First-principles data

Ga₂V₂O₇ [C2/c] was studied in r2SCAN+U, where its mean atomic volume equals 12 Å³ per atom.
Within r2SCAN+U, Sr₂MnTaO₆ [P2₁/c] is found to have a mean atomic volume of 13 Å³ per atom.
NbBO₄ [I4₁/amd] was studied in r2SCAN, where its mean atomic volume equals 9 Å³ per atom. Measurements on NbBO4 (I41/amd) find a volume of 8.81 Å³/atom (diffraction).
K₂SnO₃ [Pnma] was studied in r2SCAN, where its mean atomic volume equals 17 Å³ per atom. Measurements on K2SnO3 (Pnma) find a volume of 17.66 Å³/atom (diffraction).
NaInS2 [R-3m] was studied in r2SCAN, where its mean atomic volume equals 21 Å³ per atom. Experimentally, it has a volume of 20.76 Å³/atom (diffraction).
HgGeSe [P2₁/m] was studied in r2SCAN+rVV10, where its mean atomic volume equals 24 Å³ per atom.
Within r2SCAN+U, TaVO₄ [C2/m] is found to have a mean atomic volume of 13 Å³ per atom.
BaFe2S3 [Pm] was studied in r2SCAN, where its mean atomic volume equals 22 Å³ per atom. Experimentally, BaFe2S3 (Cmcm) has a volume of 21.70 Å³/atom (diffraction).
Within r2SCAN+rVV10, Bi₄GeS₇ [Cm] is found to have a mean atomic volume of 25 Å³ per atom.
Within r2SCAN+rVV10, Cs₂CuNbSe₄ [Fddd] is found to have a mean atomic volume of 33 Å³ per atom. Measurements on Cs2CuNbSe4 (Fddd) find a volume of 33.39 Å³/atom (293 K, diffraction).
Within r2SCAN+rVV10, LiTi₃Se₆ [P3̄m1] is found to have a mean atomic volume of 21 Å³ per atom.
Within r2SCAN, CrRh₂Te₄ [C2/m] is found to have a mean atomic volume of 23 Å³ per atom.
Au₃ScO₆ [P1̄] was studied in r2SCAN, where its mean atomic volume equals 13 Å³ per atom.
AlWO₄ [Cmmm] was studied in r2SCAN+U, where its mean atomic volume equals 10 Å³ per atom. Experiment gives AlWO4 (C2/m) a volume of 9.78 Å³/atom (diffraction).
Within r2SCAN, B₂AsP [P4̄m2] is found to have a mean atomic volume of 13 Å³ per atom.
Within r2SCAN+rVV10, cubic CsCdCl₃ is found to have a mean atomic volume of 28 Å³ per atom. Experimentally, it has a volume of 28.12 Å³/atom (diffraction).
Sr₂FeO₃Cl [P4/nmm] was studied in r2SCAN+U, where its mean atomic volume equals 16 Å³ per atom. In the lab, it shows a volume of 15.72 Å³/atom (diffraction).
Sr₂Ca(PO₄)₂ [R3̄m] was studied in r2SCAN, where its mean atomic volume equals 12 Å³ per atom.
Ba3Cu3Sc4O12 [I4/mcm] was studied in r2SCAN, where its mean atomic volume equals 14 Å³ per atom.
Rb₄Zn₃F₁₀ [I4/mmm] was studied in r2SCAN, where its mean atomic volume equals 15 Å³ per atom.
Within r2SCAN, NaY(SO₄)₂ [P2₁/m] is found to have a mean atomic volume of 13 Å³ per atom.
Ag₂TiF₆ [P4₂/mnm] was studied in r2SCAN, where its mean atomic volume equals 15 Å³ per atom.
Ba₂Hf₃O₈ [C2/m] was studied in r2SCAN, where its mean atomic volume equals 16 Å³ per atom.
Ca₃Al₂N₄ [P2₁/c] was studied in r2SCAN, where its mean atomic volume equals 14 Å³ per atom. Experiment gives Ca3Al2N4 (P21/c) a volume of 13.71 Å³/atom (293 K, diffraction).